First-principles data

Cu3Ga4AsSe6 (R3) by HSE06 -> calculated lowest direct bandgap 1.36 eV
NaGaI3Br (P21/c) by r2SCAN+rVV10 -> formation energy from the elements -0.96 eV atom⁻¹
BaSb₂O₆ (barium metaantimonate) (P3̄1m) by r2SCAN -> V/N 15.8 Å³/atom; vs experiment: volume 15.59 Å³/atom (294 K, diffraction)
Tl₂MgBr₄ (I4/mmm) by r2SCAN+rVV10 -> formation energy from the elements -1.24 eV atom⁻¹
NbI₂Cl₃ (C222₁) by r2SCAN+rVV10 -> formation energy from the elements -1.13 eV atom⁻¹
Pd₃Pt₅P (Cmcm), spin polarization neglected by r2SCAN -> V/N 15.0 Å³/atom
Cs₃VS₄ (Pnma) by an independent-particle absorption spectrum (r2SCAN+rVV10, shifted to HSE06's gap) -> electronic contribution to the relative permittivity at the independent-particle level 4.41, Δn(ω→0) in the IPA 0.019, long-wavelength refractive index (IPA) 2.10, Vd 6.7, spread of the absorption onset energy E_onset between polarisations 0.01 eV, calculated blueshift of the optical absorption onset from the electronic band gap 0.08 eV
BiTeI (P3m1) by r2SCAN with spin-orbit coupling -> r²SCAN bandgap Eg with SOC 0.36 eV, topological bandgap Eg from r2SCAN 0.00 eV
K₂TiO₃ (potassium metatitanate) (Cmcm) by HSE06 -> clamped-ion dielectric permittivity ε(∞) 2.95, min ω_opt(Γ) 46 1/cm, highest zone-centre phonon wavenumber with the longitudinal-optical (LO) correction 876 1/cm
LaNiIn4 (Cmcm) by r2SCAN -> net spin moment 0.00 μB/atom
Na₂HgBi (Fm3̄m) by r2SCAN+rVV10 -> solar absorption efficiency of a flat surface 36 %, plasmonic figure of merit −ε′/ε″ at 800 nm 1.04, second-largest principal plasma energy ħω_p as a fraction of the largest 1
nordenskiöldine (CaSn(BO₃)₂) by r2SCAN, of the electrons alone -> birefringence 0.120, index of refraction 1.760; vs experiment: size of the birefringence 0.118 (nordenskioldine), refractive index 1.66 (nordenskiöldine, at 589 nm, along c)
Tl2Ag2ThTe4 (C2/m) by HSE06 -> calculated lowest direct bandgap 1.26 eV
TiH₂ (titanium(II) hydride) (P6₃/mmc), spin polarization neglected by r2SCAN -> formation energy from the elements -0.46 eV atom⁻¹; vs experiment: TiH2 (γ): formation enthalpy -144.4 kJ/mol
AuSbTe₂ (P3m1) by HSE06 -> formation energy from the elements -0.05 eV atom⁻¹
CsCl-type LuPd by PBE -> volumetric mass density 11.42 g/cm³, energy relative to competing phases 8 meV per atom, cohesion energy 4.85 eV atom⁻¹, electronic DOS g(EF) 0.56 per eV per atom